Simulation summary

Ag₃In₃PbSb (#6) was studied in revPBE, where its D(E) averaged from about 0.2 eV below to about 0.2 eV above E_F equals 0.393 states/eV per atom.
beta-Co was studied in PW91, where its D(E) averaged from about 0.2 eV below to about 0.2 eV above E_F equals 1.128 states/eV per atom, its avg. Fermi velocity v_F equals 3.794 10⁵ m/s, its DOS spin polarization near E_F equals -73.62 % and its maximum local spin moment equals 1.665 Bohr magnetons. When Co (cubic close-packed (fcc), nanocrystalline, Fm-3m) is measured, the ordered moment is 1.8 μB (film, 21.6 nm, for Co, 300 K, SQUID magnetometry).
Within DFT (PBEsol), ordered Hf₀.₄Ti₀.₆N (#166) (+1.6% strain applied along the [0001] axis) is found to have a D(E) averaged from about 0.2 eV below to about 0.2 eV above E_F of 0.379 states/eV per atom, an E_strain of 3.047 meV per atom and a uniaxial stress (+ tensile, − compressive) of 5.996 GPa.
RuNbO₄ (#119) was studied in DFT (PBEsol), where its D(E) averaged from about 0.2 eV below to about 0.2 eV above E_F equals 0.551 states/eV per atom.
Within DFT (PBEsol), HfW₂MoN₄ (#187) (under uniaxial strain of +1.5% in the [0001] direction, other dimensions fixed) is found to have a D(E) averaged from about 0.2 eV below to about 0.2 eV above E_F of 0.379 states/eV per atom, an E_strain of 4.817 meV per atom and a uniaxial stress (+ tensile, − compressive) of 10.37 GPa.
ZrVN₂ (#187) was studied in AM05, where its D(E) averaged from about 0.2 eV below to about 0.2 eV above E_F equals 0.486 states/eV per atom.
GeTiSe4 (Cmmm) was studied in rSCAN, where its D(E) averaged from about 0.2 eV below to about 0.2 eV above E_F equals 0.353 states/eV per atom.
Within DFT (PBEsol), Ga₂Al₂N₃Sb (#6) (with the lattice vectors of Ga₂Al₂N₃As) is found to have a D(E) averaged from about 0.2 eV below to about 0.2 eV above E_F of 0.119 states/eV per atom.